DFT results

tetragonal MgZnSi₂P₄ in I4̄; DD-r2SCANH with spin-orbit coupling; calculated E_gap: 2.16 eV
Hf2(CN2)N2 in P-3m1; HSE06; calculated E_gap: 3.54 eV
rhombohedral PbMg(BO₃)₂ in R3̄; r2SCAN+rVV10; calculated E_gap: 2.58 eV
monoclinic ZrMo₂O₈ in C2/m; HSE06; calculated E_gap: 4.27 eV
monoclinic BiMoO₄ in P2₁/c; HSE06; calculated E_gap: 1.39 eV
monoclinic Ca₃UO₆ in P2₁/c; r2SCAN; calculated E_gap: 2.41 eV
monoclinic HgGa₂Se₃ in P2₁/m; DD-RSH-CAM with spin-orbit coupling; calculated E_gap: 2.39 eV
monoclinic Sm₂Ge₂O₇ in C2/m; HSE06 (remark: 4f levels left out); calculated E_gap: 5.73 eV
tetragonal PbCu₃S₄ in I4̄2m; r2SCAN; calculated E_gap: 0.00 eV
CaAl2Si2-type BaCd₂As₂ in P3̄m1; HSE06; calculated E_gap: 0.99 eV [experiment: band gap 0.73 eV (powder, photoluminescence)]
monoclinic SrZrSiO₅ in C2/c; r2SCAN+rVV10; calculated E_gap: 4.94 eV
β-Sn₂P₂O₇ in P1̄; HSE06; calculated E_gap: 4.44 eV
BaGaN in Cmcm; r2SCANh; calculated E_gap: 0.00 eV
monoclinic Cs₁₂PbHg₁₁Sb₁₂Se₃₆ in Cm; HSE06; calculated E_gap: 1.88 eV
Ba2SeO5 in I4mm; HSE06; calculated E_gap: 4.00 eV
rhombohedral Ba₂La₂MgTi₃O₁₂ in R3̄m; r2SCAN; calculated E_gap: 2.85 eV